- A15 V3Pt [Pm-3n], Co substituting for V, 1 in 24: HSE06 hybrid DFT density of states within about 0.4 eV of the Fermi level 0.749 states/eV per atom
- InGa2Al2P3Sb2 [#5]: HSE06 hybrid DFT formation energy -0.36 eV/atom
- UFe4Al8 [#12]: r2SCAN meta-GGA (remark: doubtful: the cell isn't fully relaxed) density of states within about 0.4 eV of the Fermi level 0.595 states/eV per atom, spin polarisation near the Fermi level -46.44 %, largest spin moment on one atom 2.457 μB [experiment: UFe4Al8 (I4/mmm): ordered moment = 1.08 μB (single crystal, for Fe, 4.2 K, single-crystal neutron diffraction)]
- Hf2Ti2BiSb (100) [#107], 4.0 Å film: DFT (PBEsol) density of states within about 0.2 eV of the Fermi level 1.304 states/eV per atom
- KClF6 [#148]: DFT (PBEsol) lowest optical phonon at the zone centre (negative if imaginary) 50.92 cm⁻¹, mean electronic relative permittivity 2.502, long-wavelength refractive index (mean over directions) 1.582, birefringence (extraordinary less ordinary index) 0.039
- Cs2TeCl4Br2 [I4/mmm]: DFT (PBEsol) elastic constant C13 7.85 GPa, elastic constant C33 16.44 GPa, elastic constant C44 7.27 GPa, Poisson's ratio (Hill average) 0.262, longitudinal speed of sound in a polycrystal 2.221 km/s, transverse speed of sound in a polycrystal 1.261 km/s
- WRh2Co [Ama2], (100) surface, 8.5 Å film: BEEF-vdW magnetic moment 0.25 μB/atom
- cubic pyrochlore calcium pyrotantalate, tantalum-site bismuth, 1 in 8: r2SCAN meta-GGA substitution energy 8.20 eV
- InSb3Te6 [#6]: r2SCAN+D3(BJ) density 6.389 g/cm³, mean distance to the nearest neighbour 2.984 Å, lattice constant a 7.370 Å, lattice constant b 4.284 Å, lattice constant c 10.51 Å, β of the conventional cell 102.7 °
- Mg2Cd5HgS8 [#42]: HSE06 hybrid DFT energy of mixing from MgCd3S4 and MgHg3S4 in the P-4m2 structure 0.314 meV/atom
- InGa3Se4Te2 [#8]: DFT (PBEsol) calculated widest gap near the Fermi level 0.465 eV, calculated gap between filled and empty levels 0.465 eV
- Ta7NbC8 [#10], neutral tantalum monovacancy (site 3 of 5), 32-atom cell, from the pure elements: PET-OMat-S (machine-learned potential) formation energy 3.84 eV
- Cu2MoBr6 [R-3]: rVV10 lowest optical phonon at the zone centre (negative if imaginary) 43.19 cm⁻¹
- Ni2H (10-10) [#164], 10.9 Å film: HSE06 hybrid DFT magnetic moment 0.52 μB/atom
- LaNiGe (11-20) [#194], 4.1 Å film: r2SCAN+rVV10 work function 3.75 eV
- CoPt [R3m], Ni substituting for Co (site 3 of 4), 25% Ni: DFT (PBEsol) lattice constant a 2.661 Å, lattice constant c 51.27 Å, mean distance from the doped site to its 12 nearest neighbours 2.558 Å, change in volume per atom 0.103 %
- Co2AlSi2 [P-3m1], Sb substituting for Co, 1 in 12: optB88-vdW density of states within about 0.4 eV of the Fermi level 0.290 states/eV per atom
- YNi2Ga [P63/mmc], neutral C interstitial, 32-atom cell: WC density of states within about 0.4 eV of the Fermi level 0.613 states/eV per atom
- Na2Li2MgZnTe4 [#8]: PET-MAD-S 1.6+D3(BJ) (machine-learned potential) volume 26.1 Å³/atom
- CrBO4 (100) [#82], 4.6 Å film: WC (remark: doubtful: it includes the strain energy of another functional's geometry) surface energy 0.50 J/m2
- Nb3Ir4Zn [P4/mmm], (110) surface, 6.1 Å film: HSE06 hybrid DFT calculated band gap 0.00 eV
- MgZrCo [Cmcm]: r2SCAN meta-GGA density of states within about 0.2 eV of the Fermi level 0.621 states/eV per atom
- CoPtCu (100) [#107], 6.7 Å film: PET-OMat-S (machine-learned potential) surface energy 1.98 J/m2
- Cd2In2O5 (11-20) [#160], 7.1 Å film: r2SCAN+D3(BJ) (remark: doubtful: it includes the strain energy of another functional's geometry) surface energy 1.09 J/m2
- Ba5Ag [#123]: MACE-MPA-0 (machine-learned potential) elastic constant C44 6.46 GPa, Poisson's ratio (Hill average) 0.266, longitudinal speed of sound in a polycrystal 2.295 km/s, transverse speed of sound in a polycrystal 1.296 km/s, elastic Debye temperature 113.6 K
- Mo2WPt6Ni3 [#65]: EAM (force field) shear modulus (Hill average) 39.66 GPa, Young's modulus (Hill average) 111.2 GPa, highest zone-centre vibration of the computed cell 214.4 cm⁻¹, Poisson's ratio (Hill average) 0.402, longitudinal speed of sound in a polycrystal 3.822 km/s, transverse speed of sound in a polycrystal 1.544 km/s
- YTi2Co2 [I4/mmm], Ni substituting for Co, 1 in 10: rMS-RPBEl density of states within about 0.4 eV of the Fermi level 0.806 states/eV per atom
- PtNi2CuAl4 (110) [#99], 8.2 Å film: DFT (PBEsol) surface energy 1.48 J/m2
- Cd4S3Se [#6], neutral cadmium monovacancy (site 2 of 4), 32-atom cell, from the pure elements: HSE06 hybrid DFT (remark: doubtful: it includes the strain energy of another functional's geometry) formation energy 5.35 eV
- TiCo2Al3 (110) [#123], 4.0 Å film: r2SCAN meta-GGA (remark: doubtful) spin polarisation near the Fermi level -18.97 %
- MgCd4HgTe6 [#8]: r2SCAN meta-GGA lattice constant a 15.35 Å, lattice constant b 4.634 Å, lattice constant c 13.07 Å
- Sc3Sb2Te [#12], antimony-site arsenic, 1 in 10: r2SCAN meta-GGA lattice constant a 7.168 Å, lattice constant b 12.44 Å, lattice constant c 4.142 Å, mean distance from the doped site to its 6 nearest neighbours 2.764 Å, change in volume per atom -1.325 %